Th3P4-type La3Se4: theory against experiment

### Debye temperature
| source | value | notes |
|---|---|---|
| measured | 195 K | calorimetric |
| revTPSS | 243 K | calculated |
| MS2 | 229 K | calculated |
| r2SCAN | 211 K | calculated |
| HSE06 | 208 K | calculated |
| r²SCAN+D3 | 230 K | calculated |
| rev-vdW-DF2 | 240 K | calculated |
| HSEsol | 239 K | calculated |
| LDA | 260 K | calculated |
| r²SCAN+D4 | 223 K | calculated |
| PBEsol | 248 K | calculated |
| AM05 | 243 K | calculated |
| rVV10 | 211 K | calculated |
| PBE | 216 K | calculated |
| optB88-vdW | 230 K | calculated |

### Resistivity at 300 K
| source | value | notes |
|---|---|---|
| measured | 360 μΩ cm | cubic, 300 K |
| r2SCAN | 350 μΩ cm | calculated |
| phonons alone in r²SCAN, at 300 K | 355.2 μΩ cm | calculated |

### Superconducting temperature
| source | value | notes |
|---|---|---|
| measured | 8.6 K | Th3P4 type, stoichiometric composition |
| r²SCAN, by Allen and Dynes formula | 13 K | calculated |
| r2SCAN | 13 K | calculated |
| r²SCAN, by McMillan's formula | 12 K | calculated |

### Electron-phonon coupling
| source | value | notes |
|---|---|---|
| measured | 0.87 | by McMillan's formula, Tc and heat capacity |
| r2SCAN | 1.56 | calculated |

### Lattice constant a
| source | value | notes |
|---|---|---|
| measured | 9.06 Å | diffraction |
| measured | 9.048 Å | Th3P4 type |
| r²SCAN0 | 9.081 Å | calculated |
| PBEsol | 8.948 Å | calculated |
| MS2 | 9.023 Å | calculated |
| PBE0 | 9.063 Å | calculated |
| PBE+D3 | 8.978 Å | calculated |
| PBE | 9.097 Å | calculated |
| LAK | 9.258 Å | calculated |
| HSE06+D3 | 8.894 Å | calculated |
| RPBE | 9.193 Å | calculated |
| SCAN | 9.093 Å | calculated |
| HSE06 | 9.061 Å | calculated |
| r²SCANh | 9.093 Å | calculated |
| r2SCAN | 9.105 Å | calculated |
| B3LYP | 9.236 Å | calculated |

### Formation energy
| source | value | notes |
|---|---|---|
| measured | -1340 kJ/mol, or -1.984 eV/atom | formation enthalpy, 298 K |
| optB88-vdW | -2.109 eV/atom | calculated |
| HSE06+D3 | -2.353 eV/atom | calculated |
| rev-vdW-DF2 | -2.081 eV/atom | calculated |
| PBEsol | -2.049 eV/atom | calculated |
| r²SCAN0 | -2.436 eV/atom | calculated |
| r²SCAN+D3 | -2.338 eV/atom | calculated |
| PBE | -2.015 eV/atom | calculated |
| PBE0 | -2.255 eV/atom | calculated |
| LDA | -2.072 eV/atom | calculated |
| HSE06 | -2.237 eV/atom | calculated |
| B3LYP | -2.215 eV/atom | calculated |
| r2SCAN | -2.304 eV/atom | calculated |
| PBE+D3 | -2.076 eV/atom | calculated |
| BEEF-vdW | -2.028 eV/atom | calculated |